First-principles data

- monoclinic nickel tungstate: r2SCAN+U calculated least direct gap 3.29 eV, calculated band gap with spin-orbit coupling 3.12 eV [measured: band gap 2.97 eV (wolframite); NiWO4 (P2/c): smallest direct gap 3.0 eV (nanostructure, UV-Vis-NIR absorbance)]